Calculated properties

DFT (r2SCAN) run on BaEr2S4 in Pnma finished: electron mass (along b) = 0.29 m_e, electron mass (along c) = 0.63 m_e, electron mass (along a) = 1.0 m_e
r2SCAN shifted to the HSE06 gap run on NaCmF4 in P3 finished: refractive index at long wavelengths = 1.54, electronic permittivity = 2.38, refractive index at 589 nm = 1.55, birefringence at long wavelengths = 0.010, birefringence at 589 nm = 0.011, Abbe number = 99
DFT (r2SCAN) run on LaAl in Cmcm finished: plasma frequency = 2.52 eV, rms Fermi velocity = 4.38 ×10⁵ m/s, resistivity times mean free path = 35.6 ×10⁻¹⁶ Ω m², lowest plasma frequency = 1.92 eV, highest plasma frequency = 2.99 eV, resistivity times mean free path along best axis = 26.0 ×10⁻¹⁶ Ω m²
DFT (r2SCAN) run on Na2Sc(CO3)(PO4) in P2_1/m finished: hole mass (at 9° from [101]) = 23 m_e
DFT (r2SCAN) run on NiRh4 in Immm finished: mean Bader charge (Ni) = 0.23 e, mean Bader charge (Rh) = -0.06 e
r2SCAN+U run on AgCuPO4 in I-4 finished: Neel temperature = 3.2 K, mean field temperature = 4.9 K, Curie Weiss temperature = -0.81 K, magnon bandwidth = 3.0 meV, fastest magnon speed = 1.7 km/s
DFT (r2SCAN) run on Pd3Zn2Al in P-3m1 finished: unscreened plasma energy of free electrons = 7.82 eV, least unscreened plasma energy over polarisations = 7.65 eV, lowest plasmon = 15.51 eV, plasmonic quality −ε1/ε2 at 633 nm = 1.9, sunlight absorbed by an opaque piece = 25 %, daylight through a 10 nm film = 56 %
DFT (r2SCAN) run on La5Co2Sn in I4/mcm finished: volume = 28.4 Å³ per atom
r2SCAN+U run on GdCrIrO6 in P-31c finished: energy above hull = 51 meV/atom, density = 7.46 g/cm³, formation energy with spin-orbit coupling = -2.146 eV/atom
hybrid DFT (HSE06) run on BiSeBr in P6_3mc finished: calculated least direct gap = 1.88 eV, calculated band gap with spin-orbit coupling = 0.97 eV, calculated least direct gap with spin-orbit coupling = 0.98 eV [experiment: BiSeBr (Pnma): smallest direct gap = 1.54 eV (film, room-temperature photoluminescence peak), optical gap = 1.5 eV (light polarised E parallel to c)]
DFT (r2SCAN) run on Rb4ZnSi2O7 in P-1 finished: nearest neighbours (Si–O) = 1.60 Å, nearest neighbours (Zn–O) = 2.01 Å, nearest neighbours (Rb–O) = 2.80 Å
r2SCAN+rVV10 run on BaCdSbH in P4/nmm finished: states at Fermi level with spin-orbit coupling = 0.004 per eV per atom
r2SCAN+U run on KVHSe2O7 in P2_1/m finished: energy above hull = 0.0 meV/atom, density = 3.60 g/cm³
DFT (r2SCAN) run on V5FeIr4 in P4/mmm finished: net moment = 0.01 μB per atom
r2SCAN shifted to the HSE06 gap run on Sr3ZnSi2 in P2_1/c finished: refractive index at 589 nm (at 8° from a) = 3.44, refractive index at 589 nm (along b) = 3.59, refractive index at 589 nm (nearly perpendicular to the ab plane) = 3.69
r2SCAN+rVV10 run on CsRbNpS3 in C2/c finished: other spins edge below the valence band top = 0.72 eV, other spins edge above the conduction band bottom = 1.14 eV
r2SCAN+U run on LaCe(AsO4)2 in I-4m2 finished: electron density of states mass = 16 m_e, effective density of conduction states at 300 K = 1.5e+21 per cm³, distance to the next conduction band of its spin = 0.02 eV, distance to the conduction bottom of the other spin = 0.03 eV, hole density of states mass = 24 m_e, effective density of valence states at 300 K = 3e+21 per cm³
r2SCAN+rVV10 run on C20H16N4O16Pr2 in P-1 finished: electron density of states mass = 6.0 m_e, effective density of conduction states at 300 K = 3.7e+20 per cm³, distance to the next conduction band = 0.02 eV, hole mass = 46 m_e, hole density of states mass = 18 m_e, effective density of valence states at 300 K = 1.9e+21 per cm³
DFT (r2SCAN) run on Mg2NiPt in I4/mmm finished: width of hyperbolic range = 0.00 eV, mean interband ε2 from 800 to 2500 nm = 31
r2SCAN+rVV10 run on KNaIn2Br4 in P2/m finished: hole mass (normal to the ab plane) = 0.69 m_e, hole mass (along b) = 3.9 m_e, hole mass (along a) = 3.9 m_e
r2SCAN+rVV10 run on RbKAgBr3 in P2_1/m finished: electrons per atom (filled shells, Rb 4p) = 6.0, band centre from the valence band top (filled shells, Rb 4p) = -9.24 eV, electrons per atom (filled shells, K 3p) = 6.0, band centre from the valence band top (filled shells, K 3p) = -11.69 eV, electrons per atom (filled shells, Ag 4d) = 9.9, band centre from the valence band top (filled shells, Ag 4d) = -2.21 eV
DFT (r2SCAN) run on Au in I4/mmm finished: interband ε2 (3 eV) = 7.1, interband ε2 (5 eV) = 5.0
r2SCAN+rVV10 run on CsKSnSeS2 in C2/m finished: volume = 33.4 Å³ per atom
r2SCAN+U run on CaMg4V3O12 in Cc finished: shear modulus = 62.2 GPa, Young's modulus = 160 GPa, Poisson ratio = 0.28, density = 3.51 g/cm³, hydrostatic bulk modulus = 122 GPa, universal anisotropy index = 0.08
DFT (r2SCAN) run on UTcC2 in Pnma finished: band centre from the Fermi level (filled shells, C 2p) = -3.87 eV
r2SCAN+rVV10 run on SrCuSn2Se4 in Cmcm finished: unscreened plasma energy of free electrons = 2.39 eV, least unscreened plasma energy over polarisations = 1.91 eV, lowest plasmon = 15.09 eV, sunlight absorbed by an opaque piece = 65 %, daylight through a 10 nm film = 43 %, width of hyperbolic range = 0.00 eV
r2SCAN+rVV10 run on Bi3In3Se8 in R-3m finished: shear modulus = 8.8 GPa, Young's modulus = 24.9 GPa, Poisson ratio = 0.42, density = 6.35 g/cm³, hydrostatic bulk modulus = 51.1 GPa, universal anisotropy index = 0.47
DFT (r2SCAN) run on Mn4GeS8 in F222 finished: bulk over shear modulus = 1.33, longitudinal sound speed = 3.84 km/s, transverse sound speed = 2.35 km/s, mean sound speed = 2.60 km/s, Debye temperature = 284 K, minimum lattice thermal conductivity = 0.64 W/(m K)
DFT (r2SCAN) run on Cu3ZnV4O14 in P1 finished: hole mass (at 6° from [1−1−1]) = 4.7 m_e, hole mass (at 7° from [1−11]) = 8.1 m_e, hole mass (at 19° from [110]) = 17 m_e
r2SCAN shifted to the HSE06 gap run on ZnAl2S4 in P-42m finished: refractive index at 589 nm (across c) = 2.26, refractive index at 589 nm (along c) = 2.28
r2SCAN+rVV10 run on Y6SnSb2Te3 in C2/m finished: bulk modulus = 64 GPa
r2SCAN+rVV10 run on Pb(AsF6)F in P-1 finished: field gradient Vzz (Pb) = 27.3 ×10²¹ V/m², field gradient's asymmetry (Pb) = 0.78, field gradient Vzz (As) = 0.80 ×10²¹ V/m², field gradient's asymmetry (As) = 0.31, quadrupole coupling size (As) = 6.02 MHz, highest NQR line (As) = 3.06 MHz